Simulation summary

trigonal Mo3WSe2Te6 (P3m1) | rVV10 | unit cell dimension a: 3.535 Å | unit-cell parameter c: 27.97 Å | theoretical density: 7.654 g/cm3 | mean NN distance: 2.705 Å | minimum first-shell distance around W: 2.606 Å | d_max from W to its first coordination shell: 2.765 Å
tetragonal Ge5SiN8 (I-4), (001)-plane biaxial strain: -0.5% | PET-OMat-S (machine-learned potential) | cell volume per atom: 11.3 Å³/atom
anatase (titanium(IV) oxide), (001)-plane biaxial strain: -1.5% | GW (G₀W₀@PBEsol) | calculated direct band gap: 4.194 eV; vs observed: unstrained TiO2 (anatase, I41/amd): smallest direct gap 3.5 eV
WZ aluminium arsenide, [1-100] axis strained by +1.5%, remaining dimensions unchanged | LDA (remark: without LO-TO splitting) | top zone-centre optical mode: 358 1/cm; vs observed: unstrained AlAs (zinc blende, F-43m): highest zone-centre phonon 363 cm⁻¹ (Raman)
rock-salt lead monosulfide, uniaxial strain ε = +1.5% along [110] | GW (G₀W₀@LDA) | calculated direct band gap: 0.866 eV; vs observed: unstrained PbS (rocksalt, Fm-3m): smallest direct gap 0.41 eV (300 K, direct)
InGa5Al2N8 (I-4m2) | GLLB-SC | harmonic mean of the directional hole effective masses: 0.557 m₀
trigonal In3NAsSb (P3m1) | r²SCAN | cell volume per atom: 25.8 Å³/atom
tetragonal ZrHfN2 (P4/nmm), +2% biaxial (001) strain at constant perpendicular cell length | PBE | calculated band gap: 0.00 eV
orthorhombic Al2PAs (Pmn21), (001)-plane biaxial strain: -0.8% | PBEsol | calculated band gap: 1.58 eV
orthorhombic ZrLuNO2 (Pmma) | rSCAN | calculated band gap: 1.43 eV
β-gallium mononitride | PBEsol | calculated direct band gap: 1.528 eV; vs observed: band gap 3.3 eV (zincblende, direct)
MnNi9Si2 (P4/mmm) | PBE | formation energy from the elements: -0.32 eV per atom